{"compound": "gray As", "space_group": "R-3m, rhombohedral", "lab value": "a = 3.76, c = 10.555 Å (powder, 298 K)", "method": "r2SCAN meta-GGA", "remark": "it relaxed far from the starting structure", "unit-cell parameter a [Å]": 3.588, "cell parameter along the c axis [Å]": 15.311}
{"compound": "marcasite-type RuP2", "space_group": "Pnnm", "lab value": "a = 5.117, b = 5.891, c = 2.871 Å (diffraction, on the paper's own axes)", "method": "r2SCAN meta-GGA", "unit-cell parameter a [Å]": 5.115, "unit cell dimension b [Å]": 5.901}
{"compound": "SbF3", "space_group": "Ama2, orthorhombic", "lab value": "a = 7.26, b = 7.46, c = 4.95 Å (single crystal, single-crystal diffraction, on the paper's own axes)", "method": "DFT (PBEsol)", "unit-cell parameter a [Å]": 7.031, "unit cell dimension b [Å]": 7.436, "cell parameter along the c axis [Å]": 4.983}
{"compound": "cubic ZrO2", "space_group": "Fm-3m, cubic", "lab value": "a = 5.1 Å (fluorite)", "method": "PBE0", "unit-cell parameter a [Å]": 5.071}
{"compound": "Heusler Ru2TiSn", "space_group": "Fm-3m, cubic", "method": "r²SCANh", "unit-cell parameter a [Å]": 6.231}
{"compound": "CsLiSO4", "space_group": "Pnma, orthorhombic", "lab value": "a = 8.809, b = 5.449, c = 9.444 Å (diffraction, on the paper's own axes)", "method": "revPBE", "unit-cell parameter a [Å]": 9.256, "unit cell dimension b [Å]": 5.617, "cell parameter along the c axis [Å]": 9.849}
{"compound": "chalcopyrite LiGaTe2", "space_group": "I-42d, tetragonal", "lab value": "a = 6.338, c = 11.701 Å (chalcopyrite, 300 K, powder XRD)", "method": "BEEF-vdW", "unit-cell parameter a [Å]": 6.415, "cell parameter along the c axis [Å]": 12.130}
{"compound": "BaLa2In2S7", "space_group": "Pbam", "method": "r²SCAN+D3", "unit-cell parameter a [Å]": 11.592, "unit cell dimension b [Å]": 12.414, "cell parameter along the c axis [Å]": 4.072}
{"compound": "Tl2O3", "space_group": "Ia-3", "lab value": "a = 10.59 Å (D5_3 (bixbyite type), diffraction)", "method": "PBE0", "unit-cell parameter a [Å]": 10.539}
{"compound": "molybdenum carbide Mo2C", "space_group": "Pbcn, orthorhombic", "lab value": "a = 4.731 Å (powder XRD, on the paper's own axes)", "method": "optB86b-vdW", "unit-cell parameter a [Å]": 4.729, "unit cell dimension b [Å]": 6.042, "cell parameter along the c axis [Å]": 5.204}
{"compound": "CsYCdSe3", "space_group": "Cmcm", "lab value": "a = 4.239, b = 15.819, c = 11.064 Å (153 K, diffraction, on the paper's own axes)", "method": "PBE+D3", "unit-cell parameter a [Å]": 4.230, "unit cell dimension b [Å]": 15.869, "cell parameter along the c axis [Å]": 11.027}
{"compound": "LiSn2As2", "space_group": "R-3m", "method": "B3LYP", "unit-cell parameter a [Å]": 4.058, "cell parameter along the c axis [Å]": 27.098}
{"compound": "yttrium gold germanide YAuGe", "space_group": "P63mc, hexagonal", "lab value": "a = 4.406, c = 7.301 Å (single crystal, 295 K, single-crystal X-ray diffraction)", "method": "BEEF-vdW", "unit-cell parameter a [Å]": 4.506, "cell parameter along the c axis [Å]": 7.355}
{"compound": "B4C", "space_group": "Cm, monoclinic", "method": "r²SCAN+D4", "unit-cell parameter a [Å]": 8.738, "unit cell dimension b [Å]": 5.588, "cell parameter along the c axis [Å]": 5.042, "lattice angle β [°]": 118.88}
{"compound": "PbB4O7", "space_group": "Pmn21", "lab value": "a = 10.86, b = 4.463, c = 4.251 Å (293 K, diffraction, on the paper's own axes)", "method": "HSEsol", "unit-cell parameter a [Å]": 10.780, "unit cell dimension b [Å]": 4.423, "cell parameter along the c axis [Å]": 4.212}
{"compound": "RhSi", "space_group": "P21/c", "lab value": "a = 4.588, b = 4.568, c = 5.535 Å (on the paper's own axes)", "method": "HSEsol", "unit-cell parameter a [Å]": 4.546, "unit cell dimension b [Å]": 4.526, "cell parameter along the c axis [Å]": 5.486, "lattice angle β [°]": 115.92}
{"compound": "skutterudite RhAs3", "lab value": "a = 8.443 Å (skutterudite, 298 K)", "method": "DFT (PBE)", "unit-cell parameter a [Å]": 8.565}
{"compound": "CsTa3O6(SeO3)2", "space_group": "P-3m1, trigonal", "lab value": "a = 5.515, c = 10.571 Å (293 K, diffraction)", "method": "PBE0", "unit-cell parameter a [Å]": 5.541, "cell parameter along the c axis [Å]": 10.862}
{"compound": "Mn2Al3Si3O11(OH)3", "space_group": "P21/m, monoclinic", "method": "BLYP", "unit-cell parameter a [Å]": 8.848, "unit cell dimension b [Å]": 5.858, "cell parameter along the c axis [Å]": 9.879, "lattice angle β [°]": 109.69}
{"compound": "calcium carbide CaC2", "space_group": "I4/mmm, tetragonal", "lab value": "a = 3.88, c = 6.38 Å (C11)", "method": "r²SCAN+D3", "unit-cell parameter a [Å]": 3.842, "cell parameter along the c axis [Å]": 6.375}
{"compound": "B2 TiNi", "lab value": "a = 3.01 Å (B2, approximate value, 50 at.% Ni)", "method": "r²SCAN-L", "unit-cell parameter a [Å]": 2.998}
{"compound": "barium germanide Ba6Ge25", "space_group": "P4132, cubic", "lab value": "a = 14.563 Å (298 K, XRD)", "method": "r²SCANh", "unit-cell parameter a [Å]": 14.621}
{"compound": "antifluorite Na2O", "lab value": "a = 5.55 Å (295 K)", "method": "r2SCAN meta-GGA", "unit-cell parameter a [Å]": 5.498}
{"compound": "tungsten boride WB4", "space_group": "P63/mmc, hexagonal", "method": "r²SCANh", "unit-cell parameter a [Å]": 2.945, "cell parameter along the c axis [Å]": 10.931}
{"compound": "Nb4AlC3 MAX phase", "lab value": "a = 3.12, c = 24.12 Å (MAX phase)", "method": "HSE06 hybrid DFT", "unit-cell parameter a [Å]": 3.127, "cell parameter along the c axis [Å]": 24.116}
{"compound": "stannite Cu2ZnGeSe4", "space_group": "I-42m", "lab value": "a = 5.606 Å (reported as stannite, Cu/Zn disorder likely, X-ray diffraction)", "method": "SCAN", "unit-cell parameter a [Å]": 5.569, "cell parameter along the c axis [Å]": 11.164}
{"compound": "monoclinic GeP", "lab value": "a = 15.195, b = 3.634, c = 9.194 Å (single crystal, single-crystal X-ray diffraction, on the paper's own axes)", "method": "BEEF-vdW", "unit-cell parameter a [Å]": 16.841, "unit cell dimension b [Å]": 3.675, "cell parameter along the c axis [Å]": 9.825, "lattice angle β [°]": 107.76}
{"compound": "zircon-type LuPO4", "lab value": "a = 6.783, c = 5.947 Å (diffraction)", "method": "MS2", "unit-cell parameter a [Å]": 6.810, "cell parameter along the c axis [Å]": 5.940}
{"compound": "KBH4", "space_group": "P42/nmc, tetragonal", "lab value": "a = 4.684, c = 6.571 Å (low-temperature tetragonal, below 197 K)", "method": "rVV10", "unit-cell parameter a [Å]": 4.630, "cell parameter along the c axis [Å]": 6.497}
{"compound": "X2-Y2SiO5", "space_group": "C2/c, monoclinic", "lab value": "a = 14.406, b = 6.728, c = 10.421 Å (diffraction, on the paper's own axes)", "method": "r²SCANh", "unit-cell parameter a [Å]": 14.407, "unit cell dimension b [Å]": 6.726, "cell parameter along the c axis [Å]": 10.410, "lattice angle β [°]": 122.22}
{"compound": "CdCl2-type NiCl2", "space_group": "R-3m", "lab value": "a = 3.47 Å", "method": "LAK", "unit-cell parameter a [Å]": 3.535, "cell parameter along the c axis [Å]": 17.377}
{"compound": "omeiite (OsAs2)", "space_group": "Pnnm, orthorhombic", "lab value": "a = 5.412, b = 6.19, c = 3.013 Å (on the paper's own axes)", "method": "HSEsol", "unit-cell parameter a [Å]": 5.375, "unit cell dimension b [Å]": 6.152, "cell parameter along the c axis [Å]": 2.986}